Experimentally, unstrained SrPbO3 (Pnma) has a band gap of 1.76 eV (optical). With LDA, we obtain for tetragonal strontium metaplumbate [I4/mcm] (on the lattice of BaPbO3) (remark: doubtful: the gap is so narrow that the bands may be crossed or inverted) a calculated Eg (direct) of 0.116 eV.

Calculations on orthorhombic MgZnO₂ [Pmn2₁] (+1% biaxial strain in the (001) plane) with PBEsol yield a first-shell O bond distance (max.) of 2.035 Å and a relative change in the (001) interplanar spacing of -1.498 %.

With EAM (force field), we obtain for tetragonal TaWAl₆ [P4/mmm] a G_Hill of 19.85 GPa, an E_Hill of 56.28 GPa, an elastic modulus C11 of 121.6 GPa, an elastic modulus C12 of 104.6 GPa, an elastic modulus C13 of 114.0 GPa and an elastic modulus C33 of 124.7 GPa.

Calculations on tetragonal Sr₂ZnN₂ [I4/mmm] (+2% biaxial strain in the (001) plane) with PBE yield a lowest q = 0 optical phonon frequency ν_opt (minus sign if imaginary) of 110.5 1/cm.

With CHGNet 0.3.0 (machine-learned potential), we obtain for rhombohedral TiBiSc₂O₆ [R3] a bulk modulus B0 of 125 GPa.

Calculations on KCd4P3 [R-3m] with PBE0 yield a calculated Eg (direct) of 1.251 eV.

Calculations on MgGeSn2O6 [R3] with MACE-MPA-0 (machine-learned potential) yield a formation energy per atom of -1.8 eV per atom.

Calculations on cubic perovskite barium zirconium oxide (+1% biaxial strain in the (111) plane) with optB88-vdW yield an energy relative to the unstrained structure of 2.864 meV per atom and an average in-plane stress (σxx + σyy)/2 (tensile > 0) of 2.983 GPa.